DFT results

Compound & Symmetry & Method & Result & observed \\
\hline
Sc4Ru2PdSn & R-3m & r²SCAN & bulk elastic modulus 127 GPa & - \\
Ga3 Pt12 V1 & P4/mmm, no. 123 & r²SCAN & n(Ga 4p) per atom summed over filled states 2.1; band center ε_4p − E_F of occupied Ga states -5.02 eV & - \\
Hf1 Ni1 Pd1 Pt1 & Pmmm, no. 47 & r²SCAN & bare intraband plasma frequency ħω_p 2.54 eV; minimum unscreened plasma energy over polarizations 2.45 eV; onset of interband transitions 0.74 eV; percentage of solar radiation absorbed by an opaque slab 43 %; daylight transmission at 10 nm thickness 10 %; width of the hyperbolic region 0.00 eV & - \\
orthorhombic perovskite LaGaO3 & - & r²SCAN & bulk elastic modulus 180 GPa & bulk modulus = 165 GPa (second-order Birch-Murnaghan fit to published V-P data) \\